Mg₆WMoO₁₂ [#148] by r²SCAN -> E_f -2.69 eV atom⁻¹
Li₃TlSnSe₄ [#111] by r²SCAN -> net magnetic moment μ 0.00 μ_B/atom
O'3-sodium nickel oxide by r2SCAN+U+rVV10 -> mean atomic volume 9.7 Å³ per atom; vs lab value: volume 9.98 Å³/atom (diffraction)
NiPtCl₆ [#146] by r2SCAN+rVV10 -> G-modulus 13 GPa, E-modulus 34 GPa